| Formula | Symmetry | Functional | Result | measured |
|---|---|---|---|---|
| cubic Si₃N₄ | - | rSCAN | computed band gap 3.96 eV | band gap 5.05 eV |
| AlB₃N₂As₂ | No. 160 | GFN1-xTB (tight binding) | electronic density of states near the Fermi level (within about 0.2 eV) 0.038 states/eV per atom | - |